Simulation summary

At the r²SCAN level, NaGa3Al (P6/mmm) shows a calculated E_g of 0.00 eV.

In experiments on AlN (P63mc), the band gap is 6.23 eV (300 K). According to HSE06@PBE, AlN (P63/mmc) has a calculated E_g of 6.21 eV.

In the lab, TiS2 (P-3m1) shows a band gap of 0.3 eV (give or take 0.1, an indirect gap, at an unstated temperature, by angle-resolved photoemission, on a nearly stoichiometric sample). According to GFN1-xTB (tight binding), TiS2 (titanium(IV) sulfide) (P-3m1) ((0001)-plane biaxial strain: +3%, cell clamped out of plane) (remark: doubtful: it relaxed to a cell whose proportions differ from the given one's by over 8%) has a calculated E_g of 0.00 eV.

Experiment gives unstrained Co (A1, Fm-3m) a band gap of 0 eV (metallic, no gap). At the optB88-vdW level, Co (cobalt) (Fm-3m) (-0.5% axial strain in the [110] direction) shows a calculated E_g of 0.00 eV.

At the r²SCAN level, Mg3ZnO4 (Pm-3m) (at p = 15 GPa) shows a calculated E_g of 3.49 eV.

As measured, LaNbO4 (C2/c) has an optical gap of 4.35 eV (from a fit that allows for excitons, at an unstated temperature, by diffuse reflectance, on a powder). At the revPBE level, LaNbO4 (lanthanum niobate) (P-4m2) shows a calculated E_g of 1.42 eV.

At the HSE06 level, Nb2Se5 (Cmmm) shows a calculated E_g of 0.00 eV.

At the GW (G0W0 from LDA) level, tetragonal PTO (ε_biax = +1% in the (001) plane) shows a calculated E_g of 3.51 eV.

According to PBE, TiPdSi (F-43m) has a calculated E_g of 0.73 eV.

Experiment gives unstrained MgO (magnesia, Fm-3m) a band gap of 7.8 eV. At the PBEsol level, MgO (Fm-3m) (+3% biaxial strain in the (111) plane) shows a calculated E_g of 3.99 eV.

According to GW (G0W0 from PBE), cubic barium chloride has a calculated E_g of 7.71 eV.

At the HSE06 level, Nb2WVO8 (C2/m) (remark: not the ground state) shows a calculated E_g of 0.00 eV.

At the HSE06@PBE level, Zn4S3O (Cm) (-1.2% biaxial strain in the (010) plane) shows a calculated E_g of 1.92 eV.

According to PBE0@PBE, Cs3RbF4 (Cmmm) (+1.5% axial strain in the [100] direction) has a calculated E_g of 7.97 eV.

At the HSE06@PBE level, K2NaInAs2 (Ibam) (with the lattice vectors of K2NaGaAs2) shows a calculated E_g of 1.43 eV.

According to HSE03, a 2D slab of CaH4CdO4 has a calculated E_g of 4.07 eV.

At the PBE level, Mg2GeTiO6 (Cc) shows a calculated E_g of 3.48 eV.

In the lab, Al0.5In0.5P (alloy, F-43m) shows a smallest direct gap of 2.61 eV (film, 6e+17 carriers per cm³, p-type cladding layer in laser structure, photoreflectance). According to GW (G0W0 from PBE), InAlP2 (P-4m2) has a calculated E_g of 2.19 eV.

At the HSE06@PBE level, In2GaAlS6 (Cm) shows a calculated E_g of 2.03 eV.

Measurements on FeAl (Pm-3m) at ambient pressure find a band gap of 0 eV (metallic, no gap). At the PBEsol level, FeAl (iron monoaluminide) (Pm-3m) (at p = 7.5 GPa) shows a calculated E_g of 0.00 eV.

At the PBEsol level, RbBr2Cl (P4/mmm) (with the lattice vectors of CsBr2Cl) shows a calculated E_g of 1.69 eV.

According to PBE0@PBE, In4AlBN6 (P3m1) has a calculated E_g of 1.73 eV.

According to PBE, a 2D slab of W2Se3Te (ε_biax = +1% in plane) has a calculated E_g of 1.31 eV.

Experimentally, unstrained Ta2O5 (phase not stated) has a band gap of 4.0 eV (approximate). According to HSE06@PBE, Ta2O5 (tantala) (Cmmm) (ε_biax = +1% in the (001) plane) has a calculated E_g of 3.96 eV.

According to PBEsol+D3, HgClI (P-4m2) has a calculated E_g of 0.76 eV.

At the r²SCAN level, HfZrGe2O8 (Cm) shows a calculated E_g of 4.54 eV.

According to PBEsol, MnFePd3Pt3 (P2/m) has a calculated E_g of 0.00 eV.

At the MS2 level, M-type LuTaO4 (C2/c) shows a calculated E_g of 4.24 eV.

At the HSE06@PBE level, PbCd5S3Se3 (Cm) (applied [100]–[010] shear of +0.75%) shows a calculated E_g of 1.51 eV.

At the PBE+D3(BJ) level, Al3SbAs2 (I-4m2) shows a calculated E_g of 1.17 eV.

According to HSE06@PBE, a 2D slab of Mg2SnBr6 has a calculated E_g of 3.71 eV.

At the PBEsol level, KLaHfTiO6 (F-43m) (at p = 12 GPa) shows a calculated E_g of 2.48 eV.